Within BEEF-vdW, La3CuGeSe7 (P63) is found to have an energy of formation of -1.43 eV per atom.
Measurements on FeCl2 (R-3m) find a saturation moment per atom of 1.467 μB (single crystal, in a saturating field, 4.2 K, saturation magnetisation above the metamagnetic transition). Within vdW-DF3-opt2, lawrencite (iron dichloride) (R-3m) (remark: in its own antiferromagnetic order) is found to have a net moment of 0.00 μB per atom.
Within rev-vdW-DF2, orthorhombic dicalcium cuprate (Immm) is found to have an energy of formation of -2.37 eV per atom.
As measured, LiCoO2 (R-3m) has a volume of 8.04 Å³/atom (298 K, diffraction). layered LiCoO2 (R-3m) was studied in AM05, where its volume equals 7.9 Å³ per atom.